First-principles data

TlSr2NdCu2O7 (space group Pmm2) was studied in r2SCAN meta-GGA, where its a-axis electron effective mass equals 0.68 m_0 and its electron effective mass along c equals 0.72 m_0.

Within r2SCAN meta-GGA, LaRhPt (space group Imma) is found to have an average Bader volume of La of 19.5 Å3, an average Bader volume of Rh of 18.1 Å3 and an average Bader volume of Pt of 20.2 Å3.

Within r²SCAN+rVV10, UTeCl9 (space group P-1) is found to have a formation energy of -1.46 eV/atom.

Within r²SCAN+rVV10, C7H8N2S (space group P21/c) is found to have a shortest H–N distance of 1.01 Å, a shortest C–H distance of 1.08 Å, a shortest C–N distance of 1.33 Å, a shortest C–C distance of 1.39 Å and a shortest C–S distance of 1.70 Å.

Within r2SCAN meta-GGA, Ca3Au4Ge2 (space group C2/m) is found to have a R(450 nm) of 47 %, a R(550 nm) of 53 %, a R(633 nm) of 56 % and a R(650 nm) of 57 %.

Mg2Au4Zn (space group C2/m) was studied in r2SCAN meta-GGA, where its absorption cross section per unit volume of a small sphere in water from 400 to 700 nm equals 17 μm²/μm³ and its absorption cross section per unit volume of a small sphere in water from 700 to 1350 nm equals 2.5 μm²/μm³.

Within r²SCAN+U+rVV10, MnRe2O8 (space group C2/m) is found to have an elastic constant C11 of 59.5 GPa, an elastic constant C12 of 21.6 GPa, an elastic constant C13 of 7.4 GPa, an elastic constant C22 of 97.2 GPa, an elastic constant C23 of 15.9 GPa and an elastic constant C33 of 17.5 GPa.

As measured, FeSO4 (Pnma) has a volume of 11.81 Å³/atom (293 K, diffraction). Within r²SCAN+U, alpha-FeSO4 (space group Cmcm) is found to have a volume per atom of 11.9 Å^3/atom.

Cs2CuHgF6 (space group I4/mmm) was studied in r²SCAN+SOC, where its magnetization due to electron spin equals 0.07 T.

Sc3Fe (space group Cmcm) was studied in r2SCAN meta-GGA, where its calculated bandgap equals 0.00 eV.

Within r2SCAN meta-GGA, TiRhIr4 (space group Cmmm) is found to have a per-atom electron population of the occupied Ti(3d) states of 2.8, a centre of gravity of the occupied Ti 3d states with respect to the Fermi energy of -2.58 eV, a per-atom electron population of the occupied Rh(4d) states of 8.2, a centre of gravity of the occupied Rh 4d states with respect to the Fermi energy of -3.16 eV, a per-atom electron population of the occupied Ir(5d) states of 7.9 and a centre of gravity of the occupied Ir 5d states with respect to the Fermi energy of -3.51 eV.

Within r²SCAN+rVV10, C9H13ClN2O5 (space group P-1) is found to have a me* of 17.00 m_0.

monoclinic NaVO(PO4) was studied in HSE06 hybrid DFT, where its calculated bandgap equals 2.98 eV.

HfTi2IrAu2Al3 (space group Amm2) was studied in r2SCAN meta-GGA, where its R(450 nm) equals 50 %, its R(550 nm) equals 52 %, its R(633 nm) equals 56 % and its R(650 nm) equals 56 %.

Mg5RhPd6 (space group Immm) was studied in r2SCAN meta-GGA, where its partial DOS of Rh 4d states at EF per eV and Rh atom equals 1.44 and its partial DOS of Pd 4d states at EF per eV and Pd atom equals 0.19.

Mn2Pd6Ag (space group C2/m) was studied in r2SCAN meta-GGA, where its modulus of rigidity (G) equals 53.3 GPa, its Young's modulus E equals 143 GPa, its Poisson's ratio ν equals 0.34, its mass per unit volume equals 10.4 g cm⁻³, its inverse volume compressibility equals 153 GPa and its universal anisotropy index A^U equals 1.3.